Computed values

| Crystal | Space group | Method | Result | experiment |
|---|---|---|---|---|
| RhCuAl2 | P4/mmm | MACE-MPA-0 (machine-learned potential) | c44 91.28 GPa; VRH Poisson's ratio 0.312; longitudinal acoustic velocity (polycrystalline average) 5.877 km s⁻¹; polycrystalline shear wave velocity 3.070 km s⁻¹; θD from elastic constants 431.6 K | - |
| hexagonal-diamond Ge | P63/mmc, no. 194 | PBEsol | c44 37.84 GPa; VRH Poisson's ratio 0.218; Vickers hardness (empirical model) 6.893 GPa; longitudinal acoustic velocity (polycrystalline average) 4.896 km s⁻¹; polycrystalline shear wave velocity 2.939 km s⁻¹; θD from elastic constants 341.2 K | Ge (Fd-3m): Poisson's ratio = 0.28, longitudinal speed of sound = 5400 m/s, transverse speed of sound = 3.1 km/s (293 K), Debye temperature = 374 K (compiled low-temperature limit); Ge (diamond, Fd-3m): Knoop hardness = 780 kgf/mm² (300 K) |